First-principles data

[HSE06] (11-20) TlInS2-II surface, 7.7 Å slab: ionization energy = 5.97 eV
[PBE] (111) fcc Pd surface, 11.2 Å slab: work function Φ = 5.22 eV; vs lab value: work function 5.67 eV ((111) face, from a review of measurements)